Compound	Space group	Case	Theory	Remark	Result	expt.
TiIrRhPt	Pmmm	+3% uniaxial strain along [100]	r2SCAN meta-GGA	without LO-TO splitting	ω$_{max}$(Γ) 218 cm-1	-
Ru$_4$Al$_3$Sn	Pmmm	-	HSE06 hybrid DFT	-	calculated bandgap energy 0.00 eV	-
Cd$_2$Al$_2$Se$_5$	P$\bar{3}$m1	-	HSE12s	-	calculated lowest direct band-gap energy E$_{dir}$ 1.433 eV	-
PtTe2	Pnnm	-	r2SCAN meta-GGA	-	N(E) within ~0.2 eV of E$_F$ 0.656 states/eV per atom; free-carrier plasma energy averaged over all directions 3.663 eV; orientation-averaged ρλ product 17.91 10⁻¹⁶ Ω m²	PtTe2 (P-3m1): plasma energy = 3.43 eV (in the basal plane, 10 K, Drude-Lorentz fit to infrared conductivity)
Ti$_4$Mo$_3$Cu	Pmmm	-	DFT-LDA	doubtful: it includes the strain energy of another functional's geometry	enthalpy of formation -0.10 eV/atom	-
NaLi2Ce3S6	C2/m	-	PET-OMat-S (machine-learned potential)	-	enthalpy of formation -1.74 eV/atom	-
SrCaHgP$_2$	Cmc2$_1$	-	r2SCAN+D3(BJ)	-	calculated bandgap energy 0.84 eV	-
GdScO3	Pnma	-	HSE06 hybrid DFT	-	min. optical phonon freq. at Γ (imag. as negative) 84.71 cm-1	-
Pb$_3$Sn$_2$Se$_2$Te$_3$	R3m	-	WC	-	atomic volume 31.0 Å³/atom	-
V$_2$W	P$\bar{3}$m1	-	HSE06 hybrid DFT	-	N(E) within ~0.4 eV of E$_F$ 0.793 states/eV per atom	-
HfNi$_2$Si$_2$	I4/mmm	-	revTPSS	doubtful: it includes the strain energy of another functional's geometry	enthalpy of formation -0.84 eV/atom	-
CdHgSe$_2$	I$\bar{4}$2d	-	DFT-LDA	-	atomic volume 27.5 Å³/atom	-
Cd$_2$Ag$_3$	Immm	-	SevenNet-l3i5 (machine-learned potential)	-	enthalpy of formation -0.07 eV/atom	-
NiCu$_2$Al	F$\bar{4}$3m	-	r2SCAN meta-GGA	-	min. optical phonon freq. at Γ (imag. as negative) 177.6 cm-1	-
HfVNi$_2$Ge$_4$	P4mm	on the lattice of HfTiNi2Ge4	r2SCAN+rVV10	-	net magnetic moment μ 0.23 Bohr magnetons per atom	-
Li$_4$AgBr$_5$	R3m	-	r2SCAN meta-GGA	-	min. optical phonon freq. at Γ (imag. as negative) 15.94 cm-1; average high-frequency dielectric constant 2.887; n$_{avg}$ (long-wavelength limit, mean over directions) 1.699; extraordinary minus ordinary refractive index -0.003	-
CaYZn$_2$Ge$_2$	P$\bar{3}$m1	on the lattice of CaYCu2Ge2	DFT (PBEsol)	-	N(E) within ~0.2 eV of E$_F$ 0.372 states/eV per atom	-
Ba$_3$HfTi$_2$O$_9$	P$\bar{3}$m1	-	HSE12s	-	calculated lowest direct band-gap energy E$_{dir}$ 4.157 eV	-
Li4CdN2	R-3m	-	r2SCAN meta-GGA	-	direction-averaged hole mass m$_h$ (harmonic mean) 1.209 m_0	-
LaInSe$_2$	P2$_1$	-	rMS-RPBEl	-	atomic volume 28.5 Å³/atom	-
Ta$_6$CN$_5$	R32	-	r2SCAN+rVV10	-	atomic volume 10.8 Å³/atom	-
Hf$_4$PtS$_6$Se$_4$	P3m1	-	HSE06+D3(BJ)	doubtful: it includes the strain energy of another functional's geometry	enthalpy of formation -1.48 eV/atom	-
Y$_6$As$_2$PSb$_3$	C2/m	-	DFT (PBEsol)	-	calculated bandgap energy 0.00 eV	-
KSrSb	P4/nmm	-	PET-OMat-S (machine-learned potential)	without LO-TO splitting	ω$_{max}$(Γ) 135 cm-1	-